{"formula": "indium copper gallium oxide InCuGa2O4", "sg": "P-6m2", "xc": "MACE-MPA-0+D3(BJ) (machine-learned potential)", "lowest optical phonon at the zone centre (negative if imaginary) [cm⁻¹]": 49.58}
{"formula": "beta-quartz germanium dioxide", "xc": "r2SCAN+D3(BJ)", "lowest optical phonon at the zone centre (negative if imaginary) [cm⁻¹]": -117.5, "mean electronic relative permittivity": 2.602, "long-wavelength refractive index (mean over directions)": 1.613, "birefringence (extraordinary less ordinary index)": 0.011, "experiment": "GeO2 (P42/mnm): electronic permittivity 4.1 (in the basal plane); GeO2 (hexagonal, P3121): size of the birefringence 0.04; GeO2 (quartz, P3121): refractive index 1.735"}
{"formula": "Ba2ZnS3", "sg": "P-6", "xc": "SevenNet-0 (machine-learned potential)", "lowest optical phonon at the zone centre (negative if imaginary) [cm⁻¹]": 51.83}
{"formula": "potassium tin arsenide KSnAs", "sg": "P63/mmc", "xc": "SevenNet-l3i5 (machine-learned potential)", "lowest optical phonon at the zone centre (negative if imaginary) [cm⁻¹]": -67.28}
{"formula": "ZnHg5SSe5", "sg": "Pm", "xc": "Stillinger-Weber (force field)", "lowest optical phonon at the zone centre (negative if imaginary) [cm⁻¹]": 39.20}
{"formula": "ordered Hf0.75Zr0.25N", "sg": "Pm-3m", "xc": "PET-OMat-S (machine-learned potential)", "lowest optical phonon at the zone centre (negative if imaginary) [cm⁻¹]": 140.2}
{"formula": "ScInN2", "sg": "P4/mmm", "xc": "DFT-PBE", "lowest optical phonon at the zone centre (negative if imaginary) [cm⁻¹]": 144.2}
{"formula": "Sb3GaSe4Te2", "case": "2D sheet, +6% biaxial strain in its plane", "xc": "PET-OMAD-S+D3(BJ) (machine-learned potential)", "lowest optical phonon at the zone centre (negative if imaginary) [cm⁻¹]": 29.80}
{"formula": "Nd-Zn-Tl compound Nd2Zn3Tl3", "sg": "Pmmm", "xc": "PET-OMat-S (machine-learned potential)", "lowest optical phonon at the zone centre (negative if imaginary) [cm⁻¹]": 32.96}
{"formula": "TiCrO3", "sg": "R-3", "xc": "MACE-MPA-0 (machine-learned potential)", "lowest optical phonon at the zone centre (negative if imaginary) [cm⁻¹]": -112.5}
{"formula": "ordered Cd0.5Zn0.5S", "sg": "P-4m2", "xc": "DFT-PBEsol", "lowest optical phonon at the zone centre (negative if imaginary) [cm⁻¹]": 67.22, "long-wavelength refractive index (mean over directions)": 2.515}
{"formula": "ordered Cd0.75Zn0.25S", "sg": "P3m1", "case": "on the lattice of Cd3ZnSe4", "xc": "Stillinger-Weber (force field)", "lowest optical phonon at the zone centre (negative if imaginary) [cm⁻¹]": 59.56}